- ordered GeS₁.₅Se₀.₅ (R3̄m): GGA-PBEsol volume per atom 20.0 A^3/atom
- ordered In₀.₅Ga₀.₅N (P4̄m2), Ga_In[0], vs. pure elements, 32 atoms/cell: DFT-LDA (remark: doubtful: it includes the strain energy of another functional's geometry) formation enthalpy -0.77 eV
- NbTi₂Hf₃N₆ (Pm), V_Hf[0] (site 3 of 3), vs. pure elements, 24 atoms/cell: GGA-PBE formation enthalpy 3.35 eV
- NiAs-type PtSb, (112̄0) surface plane, t_film = 10.6 Å: GGA-PBEsol (remark: doubtful: it includes the strain energy of another functional's geometry) γ_surf 0.82 J m⁻²
- ordered Cd₀.₂Zn₀.₈Se (Cm): HSE06 hybrid DFT theoretical largest energy gap near the Fermi level 1.934 eV, theoretical HOMO-LUMO gap 1.934 eV [measured: Cd0.2Zn0.8Se (alloy, zincblende, F-43m): band gap 2.37 eV (film, 300 K, spectroscopic ellipsometry)]
- Al₄RuOs (C2/m), (100) surface plane, t_film = 12.5 Å: PET-MAD-S 1.6+D3(BJ) (machine-learned potential) γ_surf 2.14 J m⁻²
- stibnite-type BiSbSe₃, Sn_Bi, 12.5% Sn-doped: r2SCAN+D3(BJ) lattice constant a 11.95 Å, b lattice parameter 4.048 Å, cell parameter along the c axis 11.49 Å, average distance from the dopant site to its 7 nearest neighbors 3.045 Å, per-atom volume change ΔV/V0 -0.346 %
- RuCoGeSi (P21), (001) surface, 4.7 Å film: GGA-PBEsol ⟨dNN⟩ 2.318 Å, film thickness (nucleus to nucleus) 3.711 Å, smallest interatomic separation 2.254 Å
- rocksalt tin telluride, (001) surface plane, t_film = 15.7 Å: GGA-PBEsol ⟨dNN⟩ 3.026 Å, film thickness (nucleus to nucleus) 12.47 Å, smallest interatomic separation 2.978 Å
- InAlZnSe₄ (I4̄), Al_In[0], 35-atom host supercell: r2SCAN meta-GGA theoretical largest energy gap near the Fermi level 2.201 eV, theoretical HOMO-LUMO gap 2.201 eV
- CoV2O6 (C2/m): GGA-PBEsol (remark: doubtful: this method may have relaxed the cell to another structure than the given one) lattice constant a 9.811 Å, b lattice parameter 3.270 Å, cell parameter along the c axis 6.977 Å [measured: a = 9.254, b = 3.505, c = 6.621 Å (295 K, powder XRD, on the paper's own axes)]
- ZnMgSc₄O₈ (F4̄3m): GGA-PBEsol static εr 15.9
- TiCu₂LiNaSe₄ (P4̄2m): r2SCAN meta-GGA (remark: doubtful: the cell and its end members may not have kept one structure) mixing enthalpy with respect to P4̄3m NaCu₃TiSe₄ and P4̄3m NaLi₃TiSe₄ -11.63 meV per atom
- ordered Mg₀.₅Cd₀.₅O (P4/mmm): GGA-PBEsol calculated density 6.043 g/cc, ⟨dNN⟩ 2.262 Å, average bond length from Cd to its 6 closest atoms 2.263 Å, average bond length from Mg to its 6 closest atoms 2.263 Å
- Hg₄CdSe₄Te (Imm2): GGA-PBE theoretical energy band gap 0.00 eV
- Al₆As₅Sb (P3m1), Ge_As (site 2 of 5), 5% Ge-doped: GGA-PBE (remark: doubtful: the moment doesn't fit the electron count, so bands are partly filled on this k-mesh) total spin magnetic moment of the cell 0.555 Bohr magnetons, maximum spin magnetic moment on a single atom 0.035 Bohr magnetons